Simulation summary

Ba2SrTi3O9 (space group P-1) by DFT-HSE06 -> calculated energy band gap 5.73 eV
TaNi2Te2 (space group Pnma, orthorhombic) by DFT-HSE06 -> calculated energy band gap 0.00 eV
Mg4Ti7N12 (space group C2, monoclinic) by DFT-HSE06 -> calculated energy band gap 1.04 eV
HgZn2Te3 (space group Imm2) by DFT-HSE06 -> calculated energy band gap 1.38 eV
Cu2BeSnS4 (space group I-42m, tetragonal) by DFT-r2SCAN -> calculated energy band gap 0.33 eV
NaLi3V4O12 (space group C2) by DFT-HSE06 -> calculated energy band gap 4.66 eV
BeGaAlSiN4 (space group I-4, tetragonal) by DFT-HSE06 -> calculated energy band gap 4.60 eV
Mg2HgZn2S5 (space group C2, monoclinic) by r²SCAN+rVV10 -> calculated energy band gap 2.38 eV
KBaInP2 (space group Pbcm, orthorhombic) by DFT-HSE06 -> calculated energy band gap 1.76 eV
scheelite-type CaMoO4 (space group I41/a) by DFT-HSE06 -> calculated energy band gap 5.07 eV; vs measured: band gap = 4.5 eV (tetragonal scheelite, single crystal, optical absorption)
RbBaCaH3S (space group P4/nmm, tetragonal) by DFT-r2SCAN -> calculated energy band gap 3.20 eV
Ir5Si3 (space group P6_3/mmc, hexagonal) by DFT-r2SCAN -> calculated energy band gap 0.00 eV
Ag3RhF6 (space group C2/m, monoclinic) by DFT-HSE06 -> calculated energy band gap 2.68 eV
BaHf3V8O24 (space group P-1, triclinic) by DFT-HSE06 -> calculated energy band gap 2.57 eV
SrAu2F8 (space group P2/c) by DFT-HSE06 -> calculated energy band gap 4.38 eV
CsSc3O5 (space group Pmmm, orthorhombic) by DFT-PBEsol -> calculated energy band gap 3.26 eV
Cs3SbS4 (space group Pnma) by DFT-HSE06 -> calculated energy band gap 3.41 eV
LiLa2CoO6 (space group I4/m, tetragonal) by DFT-HSE06 -> calculated energy band gap 1.51 eV
Hf3Au4Sn4 (space group I-42m, tetragonal) by DFT-HSE06 -> calculated energy band gap 0.56 eV
BiAs3O6 (space group R-3m, rhombohedral) by DFT-HSE06 -> calculated energy band gap 4.74 eV
Mg7Be8InS16 (space group P-4, tetragonal) by r²SCANh -> calculated energy band gap 1.31 eV
LaCdB5O10 (space group P21/c) by DFT-HSE06 -> calculated energy band gap 6.48 eV
Ti2Si2O7 (space group C2/m, monoclinic) by r²SCANh -> calculated energy band gap 2.39 eV
BaCa2(O2)3 (space group P-1, triclinic) by DFT-HSE06 -> calculated energy band gap 4.98 eV